Simulation summary

Crystal & Symmetry & Case & measured & Functional & Result \\
\hline
zinc-blende CdSe & No. 216 & - & a = 6.05 Å (β (cubic)), density 5.66 g/cm³ (zinc blende) & r²SCAN & unit cell dimension a 6.126 Å; density 5.530 g/cm3; mean nearest-neighbor separation 2.653 Å \\
Suzuki-type Li$_{6}$CoCl$_{8}$ & - & - & a = 10.275 Å (powder, X-ray diffraction) & PBE & unit cell dimension a 10.29 Å; density 2.340 g/cm3; mean nearest-neighbor separation 2.514 Å; minimum first-shell distance around Li 2.573 Å; longest Li bond length in the first coordination shell 2.576 Å \\
GeSi3O8 & Cmmm & +0.8% biaxial strain in the (001) plane & - & PBEsol & unit cell dimension a 6.034 Å; cell length b 6.082 Å; lattice parameter c 5.451 Å; density 4.729 g/cm3; mean nearest-neighbor separation 1.782 Å; minimum first-shell distance around O 1.764 Å \\
IrTe$_{2}$ & No. 205 & uniaxial strain ∥ [111]: +1.5% & unstrained IrTe2 (P-3m1): density 10.3 g/cm³ (X-ray density); unstrained IrTe2 (Pa-3): a = 6.432 Å (powder) & PBE & unit cell dimension a 6.554 Å; density 10.56 g/cm3; mean nearest-neighbor separation 2.695 Å; minimum first-shell distance around Ir 2.688 Å; longest Ir bond length in the first coordination shell 2.719 Å; mean lateral strain ε$_{lat}$ -0.460 % \\
α-Ta5Si3 & I4/mcm & - & a = 9.862, c = 5.05 Å (W5Si3 type (D8m)), density 13.06 g/cm³ (given as specific gravity) & PBE & unit cell dimension a 6.554 Å; lattice parameter c 11.93 Å; density 12.81 g/cm3; mean nearest-neighbor separation 2.571 Å; minimum first-shell distance around Ta 2.570 Å; longest Ta bond length in the first coordination shell 3.214 Å \\
Ba4MgZnAs4 & I222 & -2.25% biaxial strain in the (001) plane & - & PBE & unit cell dimension a 6.526 Å; cell length b 6.908 Å; lattice parameter c 13.81 Å; density 5.008 g/cm3; mean nearest-neighbor separation 2.902 Å; minimum first-shell distance around As 2.622 Å \\
SnSi$_{3}$CGe$_{3}$ & No. 8 & -1.5% biaxial strain parallel to (001) & - & PBEsol & unit cell dimension a 12.37 Å; cell length b 3.783 Å; lattice parameter c 6.688 Å; density 4.652 g/cm3; mean nearest-neighbor separation 2.174 Å; minimum first-shell distance around Si 1.886 Å \\
Pt2Ni2SiGe3 & Pm & -0.5% uniaxial strain along [001] & - & PBEsol & unit cell dimension a 5.386 Å; cell length b 3.574 Å; lattice parameter c 5.954 Å; density 10.92 g/cm3; mean nearest-neighbor separation 2.373 Å; minimum first-shell distance around Pt 2.409 Å \\
PdS2 & Pbca & -0.8% biaxial strain in the (001) plane & PdS2 (Pbca): a = 5.46, b = 5.541, c = 7.531 Å (powder, on the paper's own axes); unstrained PdS2 (Pbca): density 4.91 g/cm³ & PBE+D3(BJ) & unit cell dimension a 5.466 Å; cell length b 5.531 Å; lattice parameter c 7.229 Å; density 5.183 g/cm3; mean nearest-neighbor separation 2.161 Å; minimum first-shell distance around Pd 2.324 Å \\
WSSe & - & isolated sheet & - & PBEsol & unit cell dimension a 3.207 Å; mean nearest-neighbor separation 2.443 Å; vertical height h between the lowest and highest atoms 3.243 Å; minimum first-shell distance around S 2.405 Å; longest S bond length in the first coordination shell 2.405 Å \\
WPO$_{5}$ & No. 62 & - & a = 11.188, b = 5.228, c = 6.558 Å (single crystal, single-crystal X-ray diffraction at room temperature, on the paper's own axes) & PBEsol & unit cell dimension a 11.23 Å; cell length b 5.323 Å; lattice parameter c 6.642 Å; density 4.933 g/cm3; mean nearest-neighbor separation 1.624 Å; minimum first-shell distance around W 1.859 Å \\
CsTaSe$_{3}$ & No. 186 & - & - & r²SCAN & unit cell dimension a 7.687 Å; lattice parameter c 6.182 Å; density 5.782 g/cm3; mean nearest-neighbor separation 2.728 Å \\